Calculated properties

GGA-PBEsol predicts that ClF$_{6}$Na [R$\bar{3}$, no. 148] (remark: doubtful) has a lattice constant a of 7.661 Å, a lattice parameter c of 6.390 Å and a mean Na-site bond distance (CN = 12) of 2.784 Å. LDA predicts that CaGe$_{2}$Zn$_{2}$ [I4/mmm, no. 139] has a volume of 18.0 Å³/atom. In the lab, CaGe2Zn2 (I4/mmm) shows a volume of 19.23 Å³/atom (diffraction). vdW-DF-cx predicts that F$_{6}$MgNaRb$_{2}$ [Fm$\bar{3}$m, no. 225] (remark: doubtful: the average over energy may be far from the value at the Fermi level itself, and can even change the other way) has an electronic density of states near the Fermi level (within about 0.2 eV) of 1.645 states/eV per atom. HSE06+D3(BJ) predicts that InGaAt6 [C2] has a computed band-gap energy of 1.20 eV. GGA-PBEsol gives CuSn$_{4}$ [Ccce, no. 68] (under uniaxial strain of +1% in the [010] direction) (remark: without LO-TO splitting) a highest-frequency Γ mode without LO–TO splitting of 156 cm⁻¹. r2SCAN+SOC gives TaNbAu8 [Cmmm] a volume of 17.4 Å³/atom. HSE gives Mo$_{2}$RhTi$_{3}$ [P4/mmm, no. 123] a lowest q = 0 optical phonon frequency ν$_{opt}$ (minus sign if imaginary) of 71.28 cm⁻¹. MACE-MPA-0 (machine-learned potential) predicts that Cr$_{5}$Ga$_{2}$Hf [P$\bar{4}$m2, no. 115] has a ΔH$_{f}$ of 0.01 eV per atom. GGA-PBEsol predicts that WHfO4 [Imm2] has a Debye temperature Θ$_{D}$ from the average sound velocity of 189.4 K. vdW-DF3-opt1 predicts that BiGe$_{2}$SbTe$_{5}$ [R3m, no. 160] has a volume of 30.6 Å³/atom. HSE predicts that ordered Mg$_{0.25}$Zn$_{0.75}$O [P$\bar{4}$3m, no. 215] (at 6 GPa) has a computed smallest valence-to-conduction band gap at the same k-point of 3.028 eV. In experiments on Mg0.25Zn0.75O (alloy, P63mc), the band gap is 3.83 eV (film, optical absorption). GGA-PBEsol predicts that CaF2-type CoSi$_{2}$ has a volume of 12.5 Å³/atom. When it is measured, the volume is 12.87 Å³/atom (diffraction). LAK gives A15 PdV$_{3}$ a ΔH$_{f}$ of -0.06 eV per atom. HISS predicts that LiMg$_{2}$Ni [P4/mmm, no. 123] (cell parameters taken from Mg$_{2}$PdNi) has an electronic density of states near the Fermi level (within about 0.2 eV) of 0.356 states/eV per atom, a degree of spin polarisation around E$_{F}$ of -4.26 % and a largest local spin magnetic moment μ$_{spin}$ of 0.085 Bohr magnetons. LDA predicts that AgCdCuS$_{3}$SeSn [P1, no. 1] (ε$_{biax}$ = -1.5% in the (010) plane) has a volume of 22.2 Å³/atom. GGA-PBEsol gives Cd$_{2}$Pb$_{3}$S$_{5}$ [R$\bar{3}$m, no. 166] (remark: without LO-TO splitting) a highest-frequency Γ mode without LO–TO splitting of 247 cm⁻¹.